Simulation summary

formula & symmetry & case & expt. & method & remark & result \\
\hline
orthorhombic MoW$_{2}$N$_{3}$ & Amm2 & - & - & PET-OMAD-S (machine-learned potential) & - & energy per atom referenced to the Imm2-ordered phase with 50% unlike pairs -0.654 meV per atom \\
tetragonal potassium tetrafluoropalladate(II) & I4/mmm & - & - & DFT (LDA) & - & calculated energy gap 0.00 eV \\
monoclinic Ga$_{5}$BP$_{6}$ & Cm & - & - & DFT-PBE & - & effective mass of electrons 0.31 m0 \\
monoclinic NiPtGeSi & Pm & at a pressure of 10 GPa & - & DFT-PBE & - & cell volume per atom 13.8 Å^3/atom \\
hexagonal silica & P6$_{3}$22 & -0.75% equibiaxial strain in (11$\bar{2}$0) & SiO2 (amorphous): electron mass 0.5 m_e (film, tunnelling effective mass, thermally grown thin oxide, Fowler-Nordheim tunnelling) & PBE+D3 & - & effective mass of electrons 0.56 m0 \\
CaMnF4 & I4/mcm & - & - & DFT-HSE06 & - & net spin moment 0.83 μB/atom \\
hexagonal Y$_{2}$MgTe$_{4}$ & P$\bar{6}$m2 & - & - & DFT (LDA) & - & hole effective mass (harmonic mean over directions) 0.642 m0 \\
ScAlN2 & C2/m & +1.6% biaxial strain in the (010) plane, other dimensions held & - & DFT-PBEsol & - & min. optical phonon freq. at Γ (imag. as negative) 149.6 cm-1; mean electronic dielectric constant ε$_{∞}$ 8.160 \\
hexagonal ordered K$_{0.5}$Li$_{0.5}$Te & P6$_{3}$/mmc & - & - & DFT-PBEsol & doubtful: the cell is unstable against strain in DFT & C11 22.41 GPa; C12 16.16 GPa; C13 13.50 GPa; C33 28.44 GPa; C44 -47.69 GPa \\
orthorhombic In$_{2}$B$_{3}$As$_{5}$ & Fmm2 & at a pressure of 0.5 GPa & - & DFT (LDA) & - & density of states within about 0.2 eV of the Fermi energy 0.349 states/eV per atom \\
cubic cesium fluoride & F$\bar{4}$3m & - & CsF (Fm-3m): bulk modulus 25 GPa (295 K, average of room-temperature measurements in Landolt-Börnstein) & PET-OMat-S+D3(BJ) (machine-learned potential) & - & bulk elastic modulus 16 GPa \\
orthorhombic carbon & Fmmm & - & C (diamond, Fd-3m): band gap 5.48 eV (298 K) & DFT (LDA) & - & calculated energy gap 0.00 eV \\
orthorhombic WHfO$_{4}$ & Pmn2$_{1}$ & +2.4% equibiaxial strain in (001) & - & DFT (LDA) & - & density of states within about 0.4 eV of the Fermi energy 0.420 states/eV per atom \\
monoclinic Hg$_{4}$K$_{3}$CsSb$_{4}$ & P2/m & uniaxial strain ε = +4.5% along [100] & - & DFT-PBE & - & maximum first-shell bond length around mercury 2.906 Å; strain averaged over the two transverse directions -1.185 % \\
rhombohedral ordered MgS$_{0.8}$Se$_{0.2}$ & R3m & - & - & DFT-PBE & - & E$_{f}$ -1.38 eV per atom \\
orthorhombic AlGaNP & Pmm2 & - & - & DFT-PBE & - & cell volume per atom 15.5 Å^3/atom \\